formula & space group & case & theory & remark & result & experiment \\
\hline
TiW2N3 & Cm & - & SevenNet-0 (machine-learned potential) & - & volume 10.3 Å3/atom & - \\
triclinic Au$_{2}$P$_{2}$Se$_{3}$S & No. 1 & - & r²SCAN+D3(BJ) & - & E$_{form}$ -0.09 eV atom⁻¹ & - \\
rhombohedral InCu$_{2}$Sb & No. 166 & - & r²SCAN+rVV10 & - & electronic DOS in a window of about ±0.2 eV centered on the Fermi energy 0.366 states/eV per atom; mean carrier speed at the Fermi energy 11.38 10⁵ m/s & - \\
trigonal P$_{2}$Se$_{3}$ & No. 164 & - & rev-vdW-DF2 & - & bulk modulus B$_{0}$ 42 GPa & - \\
hexagonal GaN & - & biaxial ε$_{∥}$ = +2%, (11$\bar{2}$0) plane & HSE06 hybrid DFT & - & calculated E$_{g}$^dir 2.832 eV & unstrained GaN (wurtzite, P63mc): band gap 3.4 eV (optical) \\
brownmillerite Sr$_{2}$In$_{2}$O$_{5}$ & - & - & DD-PBE0 & - & calculated bandgap energy 3.10 eV & - \\
orthorhombic BaF2 & Pnma & - & r2SCAN meta-GGA & - & G$_{Hill}$ 21.17 GPa; VRH Young's modulus 57.02 GPa; Poisson's ratio (Hill) 0.347; speed of sound (longitudinal, polycrystalline) 4.066 km/s; polycrystalline transverse sound velocity 1.970 km/s & BaF2 (Fm-3m): Young's modulus 65.6 GPa (295 K, Hill average of single-crystal elastic constants); BaF2 (cubic, Fm-3m): Poisson's ratio 0.31 (polycrystal, 293 K); BaF2 (fluorite, Fm-3m): longitudinal speed of sound 4.35 km/s (polycrystal), transverse speed of sound 2.284 km/s (298 K, Hill average, pulse superposition); BaF2 (frankdicksonite, Fm-3m): shear modulus 25.1 GPa (298 K) \\
monoclinic In$_{2}$AlGaS$_{4}$ & No. 8 & - & DFT (PBEsol) & - & electron effective mass 0.27 mₑ & - \\
cesium silver indium chloride double perovskite & Fm-3m, No. 225 & - & r2SCAN meta-GGA & - & calculated density 4.013 g/cm^3; average nearest-neighbor distance 2.792 Å; a 10.51 Å; mean distance between the indium site and the 6 closest atoms 2.539 Å & a = 10.481 Å (cubic double perovskite (elpasolite), powder XRD) \\
orthorhombic Ta$_{3}$Pt$_{4}$Cu & No. 47 & lattice fixed to that of Ta$_{3}$Ru$_{4}$Cu & r²SCAN+SOC & - & electronic DOS in a window of about ±0.2 eV centered on the Fermi energy 0.669 states/eV per atom & - \\
Hg2Zn2Se3Te & Cm & +1.2% biaxial strain in the (001) plane & DFT (PBEsol) & - & lowest zone-centre optic mode frequency (negative when imaginary) 23.96 cm^-1 & - \\
AgAuSn & R-3m & - & DFT (PBEsol) & without LO-TO splitting & highest-frequency Γ mode without LO–TO splitting 181 cm^-1 & - \\
tetragonal La$_{3}$AuGa$_{2}$ & No. 123 & - & DFT (PBEsol) & without LO-TO splitting & highest-frequency Γ mode without LO–TO splitting 132 cm^-1 & - \\
orthorhombic V$_{2}$O$_{5}$ & No. 43 & - & DFT (PBEsol) & - & calculated E$_{g}$^dir 2.881 eV & V2O5 (Pmmn): smallest direct gap 2.3 eV (powder, diffuse reflectance) \\
triclinic Cs$_{2}$Bi$_{2}$O$_{5}$ & No. 1 & - & MACE-MPA-0+D3(BJ) (machine-learned potential) & - & lowest zone-centre optic mode frequency (negative when imaginary) 48.70 cm^-1 & - \\
calcite-type GaBO$_{3}$ & - & - & r2SCAN meta-GGA & - & second-order elastic constant C$_{44}$ 95.83 GPa; highest Γ-point phonon frequency of the simulation cell 1237 cm^-1; Poisson's ratio (Hill) 0.267; speed of sound (longitudinal, polycrystalline) 8.641 km/s; polycrystalline transverse sound velocity 4.870 km/s; Debye temperature from elastic constants 786.8 K & - \\
tetragonal Rb$_{2}$AlH$_{5}$ & No. 123 & - & DFT-LDA & - & E$_{form}$ -0.36 eV atom⁻¹ & - \\
K2YO6I & Fm-3m & +3% biaxial strain in the (001) plane & DD-PBE0 & - & calculated bandgap energy 5.21 eV & - \\
V3WRu2 & P4/mmm & - & r²SCAN+SOC & - & E$_{form}$ -0.26 eV atom⁻¹ & - \\
hexagonal La$_{2}$PtCuP$_{2}$ & No. 187 & - & SevenNet-l3i5 (machine-learned potential) & - & E$_{form}$ -1.23 eV atom⁻¹ & - \\
Cr3Si-type Ti$_{3}$Pt & - & pressurized to 3 GPa & r²SCAN+SOC & - & volume 15.5 Å3/atom & Ti3Pt (Pm-3n) at ambient pressure: volume 15.91 Å³/atom (diffraction) \\
orthorhombic Be$_{2}$PN$_{3}$ & No. 36 & - & HSE06+BSE & - & 589 nm refractive index with excitonic contributions included 2.150 & - \\
trigonal AgI & No. 164 & - & HSE06+D3 & - & calculated E$_{g}$^dir 2.647 eV & AgI (wurtzite, P63mc): band gap 2.8 eV (300 K) \\
NbMnRu2 & P4/mmm & - & HSE06 hybrid DFT & - & volume 14.7 Å3/atom & - \\